First-principles data

Compound, Space group, Case, Theory, Remark, Result, measured
ordered W0.5Mo0.5Si, Imm2, -, GGA-PBEsol, without LO-TO splitting, highest optical phonon frequency at Γ 434 1/cm, -
Sr2YLaIr, P4/mmm, -, PET-MAD-S 1.6 (machine-learned potential), without LO-TO splitting, highest optical phonon frequency at Γ 162 1/cm, -
NiSe6Br2, P-1, -, vdW-DF, -, mean atomic volume 28.8 Å³ per atom, -
WZr4, I4/m, -, r²SCAN, -, softest optical mode frequency at q = 0 (negative if unstable) 77.37 1/cm, -
V2SiO5, I4_1/amd, "-4.5% uniaxial strain along [001], other dimensions held", GGA-PBEsol, -, net spin moment 0.42 Bohr magnetons per atom, -
scheelite-type VLuO4, -, -, HSE12s, -, softest optical mode frequency at q = 0 (negative if unstable) 114.8 1/cm, -
TiCdLiNaO4, I-4, -, HSE, -, calculated bandgap energy 4.45 eV, -
GaAlSrSe4, Ama2, -, GGA-PBEsol, -, mean atomic volume 26.0 Å³ per atom, -
orthorhombic Ga2Se3, -, -, PBEsol on HSE06 bands + spin-orbit coupling, -, "spherically averaged electron mobility μn (300 K) 490.1 cm²/Vs; 300 K hole mobility μp, avg. over crystal directions 19.86 cm²/Vs", "Ga2Se3 (α, F-43m): electron mobility 10 cm²/(V s), hole mobility 10 cm²/(V s) (300 K, p-type)"
hexagonal diamond Sn, P63/mmc, -0.5% biaxial strain in the (0001) plane, MACE-MPA-0 (machine-learned potential), -, elastic strain energy 0.400 meV atom⁻¹; mean in-plane stress (negative in compression) -0.362 GPa, -
ZnK2O2, Ibam, -, optB86b-vdW+U, -, calculated smallest direct gap 2.475 eV, -
ordered GeAs0.25P0.75, I4mm, at 6 GPa, vdW-DF3-opt1, -, calculated bandgap energy 0.00 eV, -
Nb2TiBaO8, P-3m1, +1.5% uniaxial strain along [11-20], rev-vdW-DF2, -, mean atomic volume 17.4 Å³ per atom, -
SnHgAs2, I-42d, -, HSE, -, mean atomic volume 28.4 Å³ per atom, -
wurtzite BP, -, -, GGA-PBEsol, -, calculated bandgap energy 0.83 eV, BP (F-43m): band gap 2.0 eV (300 K)
AlSc3O6, P-3m1, -, r²SCAN, -, reciprocal of the direction-averaged inverse hole effective mass 0.952 m₀, -